r²SCAN predicts that BeGeN2 in I-42d has a formation energy per atom of -0.76 eV atom⁻¹. a photodiode's simulation (drift-diffusion, with HSE06's gap and AMSET on r2SCAN's bands) gives hexagonal AgAlO2 (silver aluminium oxide) in P63/mmc a PD bandwidth of 3.88 GHz, a product of 3 dB bandwidth and QE of 3.88 GHz, a photodiode saturation current density of 193.2 A/cm² and a QE at 193 nm of 100 %. r²SCAN predicts that a (1 1 0)-oriented surface of tetragonal CaBeSe2 in I-42d has a surface formation energy of 0.35 J/m2. HSE gives triclinic AsTeSe2 in P1 a calculated electronic band gap of 1.04 eV. DD-r2SCANH with spin-orbit coupling gives tetragonal Zn2GeS4 in I-42m an excess of the smallest direct bandgap over the fundamental bandgap at the DD-r2SCANH level of 0.00 eV. Boltzmann equation in r2SCAN, with Ge's mass set to 118.7 gives tetragonal MgGeP2 (magnesium germanium diphosphide) in I-42d (temperature: 300, grain: 20, mass of: Ge, mass: 118.7) a relative coherence contribution to the lattice thermal conductivity at room temperature (BTE, r2SCAN, one element's mass changed) of 1.00 %, a r2SCAN BTE 4ph share of heat-carrying phonon scattering at room temperature with mass substitution on one element of 6.0 %, a Λ50 at room temperature (phonon BTE, r2SCAN, mass of one element changed) of 220.0 nm, a r2SCAN phonon thermal conductivity in the a direction at room temperature from Boltzmann transport theory with one element's mass artificially altered of 18.83 W/(m K), a b-direction κph at room temperature from the Peierls–Boltzmann equation at the r²SCAN level, with one element assigned a different atomic mass of 18.83 W/(m K) and a lattice thermal conductivity along the c axis at room temperature (BTE, r2SCAN, one element's mass modified) of 22.16 W/(m K). r2SCAN, from the Fermi surface gives rhombohedral Lu2Co3Al in R-3m an average plasma frequency ωp of 3.89 eV. r²SCAN gives cubic NaSn3 in Pm-3m a crystal density of 6.02 g/cm3, a signed distance to the hull of all other phases (positive above) of 105 meV/atom, an energy of cohesion of 2.76 eV atom⁻¹ and a total DOS at the Fermi energy of 0.52 per eV per atom. HSE predicts that In3AlP4 in I-42m has a calculated electronic band gap of 2.05 eV. As measured, In3AlP4 (alloy, P63mc) has a band gap of 2.05 eV (nanostructure, 300 K, cathodoluminescence). r2SCAN+rVV10 gives tetragonal CuInGeSe4 in I-4 a magnetization M of 0.00 μ_B/atom. ensemble Monte Carlo (on r2SCAN's valleys corrected by HSE06, with an input set by hand) gives orthorhombic Na2CuAs in Cmcm (bands: hse06, direction: fastest, kelvin: 300, field: 100, length: 50, deformation: 2.2) (remark: with an input chosen by hand, with imaginary phonons left out) a transient electron drift velocity averaged over the initial 50 nm at 100 kV/cm of 1.15 10⁷ cm/s and an electron mobility parallel to the electric field (Monte Carlo) of 230 cm²/Vs. DD-RSH-CAM with spin-orbit coupling gives monoclinic Cu2Al2Se3S in C2 a calculated minimum direct energy gap less the fundamental gap with the dielectric-dependent range-separated hybrid DD-RSH-CAM of 0.00 eV. r2SCANh, of the electrons alone, at long wavelengths gives inverse spinel dizinc stannate in Imma a birefringence magnitude of 0.067 and a refractive index of 1.960. In experiments on Zn2SnO4 (Fd-3m), the refractive index is 2. HSE predicts that cubic antiperovskite lithium oxide bromide has a calculated direct gap Eg^dir of 5.88 eV and a calculated SOC-corrected band gap of 5.85 eV. Boltzmann equation in r2SCAN, with Na's mass set to 107.9 predicts that orthorhombic NaTa3O8 in Ibam (temperature: 300, mass of: Na, mass: 107.9) has an orientation-averaged phonon thermal conductivity at room temperature from the Boltzmann transport equation using r²SCAN and a modified mass for one element of 2.70 W/(m K), a largest eigenvalue of κ_lat (r2SCAN, phonon BTE, T = 300 K, one element's mass altered) of 3.55 W/(m K), a lattice thermal conductivity along the least conductive direction at room temperature (BTE, r2SCAN, one element's atomic mass modified) of 2.25 W/(m K), a ratio of maximum to minimum directional lattice thermal conductivity at room temperature from the Boltzmann transport equation with r2SCAN and an altered atomic mass for one element of 1.58, a mean phonon thermal conductivity of the isotopically pure crystal at room temperature from the Boltzmann transport equation in r2SCAN, with the mass of one element altered of 2.70 W/(m K) and an average phonon linewidth-to-frequency ratio at room temperature from the r2SCAN Boltzmann transport equation with the mass of one element modified of 3.56 %. Ziman's formula (on r2SCAN's electron-phonon coupling, with PBEsol's spin-orbit correction) predicts that orthorhombic TiTa6Mo5 in Cmmm has a d ln ρe-ph/dT at room temperature (r2SCAN, SOC-corrected where applicable) of 0.366 % per K.